- Rb2NaPuO4 [P2/m]: r2SCAN+U calculated band gap 1.8 eV
- monoclinic SnInMnCl5 [C2/c, #15]: HSE06 calculated band gap 3.8 eV
- Ag7BiF12 [R-3]: HSE06 calculated band gap 0.0 eV
- monoclinic ordered RbI0.5Br0.25Cl0.25 [P2/m, #10]: HSE06 calculated band gap 4.8 eV
- rhombohedral MnV3Nb2 [R-3m, #166]: r2SCAN calculated band gap 0.0 eV
- tetragonal GaSr2Ba [P4/mmm, #123]: r2SCAN calculated band gap 0.0 eV
- HoTmO2(CN2) [P3m1]: r2SCAN (remark: 4f levels left out) calculated band gap 4.4 eV
- Na2PtH8 [C2/m]: HSE06 calculated band gap 5.5 eV
- orthorhombic In4CoBa [Pmma, #51]: r2SCAN calculated band gap 0.0 eV
- orthorhombic UGe2 [Cmmm, #65]: r2SCAN calculated band gap 0.0 eV; vs experiment: band gap = 0 eV (a metal, no gap)
- C6H18FeHgN4S5Sb2 [P-1]: HSE06 calculated band gap 2.7 eV
- CdGaAlTeS3 [P1]: HSE06 calculated band gap 3.0 eV